C40 chromium disilicide, uniaxial strain ∥ [0001]: -3.6%; MS1; volume: 11.4 Å³/atom; vs measured: unstrained CrSi2 (P6422): volume = 12.02 Å³/atom (diffraction)
BaGa₂SSeTe₂ (space group Ama2, no. 40); r2SCAN+D3(BJ)-ATM; mean electronic relative permittivity: 6.037; long-wavelength refractive index (mean over directions): 2.457
TiIrCu2 (space group P4/nmm); HSE06; computed band gap: 0.00 eV
CaHfN₂ (space group I4₁/amd, no. 141); r2SCAN+rVV10; formation energy: -1.78 eV/atom
AlGa₅InP₇ (space group R3m, no. 160); r²SCAN; hole mass (harmonic mean over directions): 0.357 m_e
cubic aluminum antimonide, uniaxial strain ∥ [111]: -3%; r²SCAN (remark: without LO-TO splitting); highest zone-center phonon frequency: 326 cm-1; vs measured: unstrained AlSb (F-43m): highest zone-centre phonon = 319 cm⁻¹ (infrared reststrahlen reflectivity)
stannite Cu₂HgSiTe₄ (space group I-42m, no. 121), +1.6% strain along the [100] axis, no transverse cell relaxation; PET-OMat-S (machine-learned potential); lowest optical phonon at the zone centre (negative if imaginary): 32.16 cm⁻¹
cesium hexachloroniobate(V) (CsNbCl₆) (space group R-3m, no. 166); r²SCAN; mean electronic relative permittivity: 3.115; long-wavelength refractive index (mean over directions): 1.765; birefringence (extraordinary less ordinary index): -0.025
AlAs₂In₂Sb (space group I-4m2, no. 119), at 6 gigapascals; HSE06; computed smallest direct gap: 1.248 eV
Lu₂O₆ScSn₃ (space group C2/m, no. 12); PBEsol; density of states within about 0.4 eV of the Fermi level: 0.128 states/eV per atom; shear modulus (Hill average): 51.06 GPa; Young's modulus (Hill average): 133.9 GPa; highest zone-centre vibration of the computed cell: 564.4 cm⁻¹; energy of mixing from ScSnO2 and LuSnO2 in the R-3m structure: 2.942 meV/atom; Poisson's ratio (Hill average): 0.311
SSe₂Y₂ (space group Immm, no. 71); r²SCAN; formation energy: -2.26 eV/atom
bismuth oxyselenide (Bi₂O₂Se) (space group I4/mmm, no. 139), at 5 gigapascals; r²SCAN; volume: 17.7 Å³/atom; vs measured: Bi2O2Se (I4/mmm) at ambient pressure: volume = 18.49 Å³/atom (diffraction)
MgZnTe2 (space group Pmc21), -1.2% biaxial strain in the (100) plane; CHGNet 0.3.0 (machine-learned potential); volume: 31.6 Å³/atom
Cd2Zn2S3Te (space group R3m), -2% biaxial strain in the (0001) plane; r²SCAN (remark: without LO-TO splitting); highest zone-center phonon frequency: 336 cm-1
MgCN2 (space group R-3m); PET-MAD-S 1.6 (machine-learned potential); formation energy: -0.81 eV/atom; vs measured: formation enthalpy = -61 kcal/mol (298 K)
GePd₆Si₂ (space group P-6, no. 174); vdW-DF-C09; density of states within about 0.2 eV of the Fermi level: 0.212 states/eV per atom
VS (space group P-6m2), on the lattice of NbS; PBEsol+DMFT; largest lasting moment of a d shell in the paramagnet: 0.968 μB; largest instantaneous moment of a d shell: 2.186 μB; mass enhancement of the quasiparticles: 1.896
BiIn₂LaTe₄ (space group P2/m, no. 10), +1.2% isotropic strain within the (001) plane; r²SCAN; longest distance from Te to its first shell of neighbours: 3.411 Å; strain normal to the (001) plane: -1.382 %
2H-tungsten disulfide (space group P6₃/mmc, no. 194), uniaxial strain ∥ [11-20]: +1.5%; vdW-DF-cx; volume: 17.8 Å³/atom; vs measured: unstrained WS2 (P63/mmc): volume = 17.68 Å³/atom (diffraction)
Au₂LiSi (space group Fm-3m, no. 225); WC; lowest optical phonon at the zone centre (negative if imaginary): 86.86 cm⁻¹
Sc3AlO6 (space group R-3); r²SCAN; formation energy: -3.73 eV/atom
ordered Cs₀.₅Na₂.₅Bi (space group P3m1, no. 156); PET-MAD-S 1.6 (machine-learned potential); volume: 37.0 Å³/atom
Co₉MoV₂ (space group P-3m1, no. 164); PBEsol+SOC (remark: doubtful: it includes the strain energy of another functional's geometry); energy of mixing from VCo3 and MoCo3 in the Pm-3m structure: -1.259 meV/atom
Al₄MgSr (space group P6/mmm, no. 191), with the lattice vectors of SrMgGa₄; MS1; density of states within about 0.2 eV of the Fermi level: 0.412 states/eV per atom